nickel rhodite (I4₁md, tetragonal) by r2SCAN+U -> shear modulus 51 GPa, Young's modulus 140 GPa
Sr₅CaO₆ (C2/m, monoclinic) by hybrid DFT (HSE06) -> calculated band gap 4.84 eV
TbMgNi (Cmcm, orthorhombic), (111) slab, no spin by DFT (r2SCAN) -> surface energy 1.08 J/m²
thorium nitride iodide (P4/nmm, tetragonal), (001) slab by the study of adsorption in HSE06 (starting from r2SCAN+rVV10's structures) -> adsorption energy of H by HSE06 2.16 eV
La₉Ni₅O₁₉ (Fmm2, orthorhombic), cobalt interstitial by r2SCAN+U -> volume that one added Co atom takes up 1.9 Å³, change of the cell's net moment with one Co atom added 5 μB
Mg2FeF6 (P42/mnm) by r2SCAN+U (remark: the magnetic order is undecided) -> net magnetic moment 0.44 μB per atom
Mg4Cd12Te15Se (R3m) by HSEsol -> volume 33.4 Å³ per atom
HgCdTeS (R3m, rhombohedral), chlorine interstitial by the study of a defect (r2SCAN+rVV10, against HSE06's band edges) -> defect's formation energy in mid-gap, under the growth that favours it 1.31 eV, interstitial's formation energy in mid-gap, from its element -0.13 eV
Hf₆NiSb₂ (P6̄2m, hexagonal) by r2SCAN+rVV10 -> volume 20.3 Å³ per atom
ZrFe₄Al₈ (I4/mmm, tetragonal) by DFT (r2SCAN) -> shear modulus 95 GPa, Young's modulus 228 GPa
V₂Mn₄Al₃ (P3̄m1, trigonal) by DFT (r2SCAN) -> volume 13.9 Å³ per atom
Ag₂GeSe₂S (Cmc2₁, orthorhombic) by r2SCAN+rVV10 -> formation energy -0.22 eV per atom
NdTe₂Se (Cmcm, orthorhombic) by optB86b-vdW -> volume 29.0 Å³ per atom [experimental value: volume 28.31 Å³/atom (diffraction)]
ordered Hf₀.₅Ti₁.₅C (P3̄m1, trigonal), (101̄1) slab by DFT (r2SCAN) -> surface energy 2.02 J/m²
NiRh₃Zn₄ (P4/mmm, tetragonal) by DFT (r2SCAN) -> density 10.11 g/cm³, energy above competing phases 4 meV/atom, states at Fermi level 0.42 per eV per atom
PtTe₇Se₃₂ (P1, triclinic), (101̄) slab by r2SCAN+rVV10 (remark: may be polar) -> surface energy 0.25 J/m²